Computed values

Experimentally, C26H10N4 (P-1) at ambient pressure has a volume of 12.45 Å³/atom (100 K, diffraction). According to PET-OMat-S+D3(BJ) (machine-learned potential), C26H10N4 in P-1 (P = 8 GPa) has a volume of 8.2 Å³/atom.
According to PET-OMat-S (machine-learned potential), ZrPdGe4 in P2/m (remark: without LO-TO splitting) has a top optical phonon of 219 cm-1.
At the PBEsol+D3 level, ZnAs2Te in R3m shows a lowest optical phonon at the zone centre (negative if imaginary) of 49.38 cm⁻¹.
As measured, unstrained SiO2 (phase not stated) has a band gap of 9.0 eV (indirect). According to HSE06, silica (SiO2) in I4/m (in the GeO2 lattice) has a calculated band gap of 5.70 eV.
At the PET-OMat-S (machine-learned potential) level, La2Au3Al4Ge in P-4m2 ([100] axis strained uniaxially by -3%) shows an energy relative to the unstrained cell of 6.356 meV/atom and a uniaxial stress, positive in tension of -3.141 GPa.
According to r²SCAN+D3(BJ)-ATM, C9H6FNO3Te in P-1 has an energy of formation of -0.18 eV/atom.
According to PBEsol+D3(BJ), C4H4N8 in P2_1/c (remark: doubtful) has a hole mass (harmonic mean over directions) of 3.709 m_e.
At the mTASK level, Ba2GaVO6 in Fm-3m (remark: doubtful) shows a hole mass (harmonic mean over directions) of 1.506 m_e.
According to HSE06, ZrWV2C4 in C2/m has a density of states within about 0.2 eV of the Fermi level of 0.319 states/eV per atom.
At the MACE-MPA-0 (machine-learned potential) level, ZrPdAuIn in F-43m (remark: without LO-TO splitting) shows a top optical phonon of 140 cm-1.
At the PET-OMat-S (machine-learned potential) level, Cs2InCl5 in P4/mmm shows a bulk modulus of 10 GPa.
At the PET-OMat-S (machine-learned potential) level, RbKCsP in P6_3mc (remark: without LO-TO splitting) shows a top optical phonon of 161 cm-1.
According to HSE06, SrNiGa6 in P4/mmm has a volume of 18.5 Å³/atom.
At the RPA@r²SCAN level, RuCuZn2 in Fm-3m shows an energy relative to the P4/mmm structure of 111.7 meV/atom.
At the PET-MAD-S 1.6 (machine-learned potential) level, In5BN5P in Cm shows a lowest optical phonon at the zone centre (negative if imaginary) of -442.6 cm⁻¹.
At the PBEsol level, FePt6Au in I4/mmm (in the FePt6Cu lattice) shows a net moment of 0.00 μB/atom.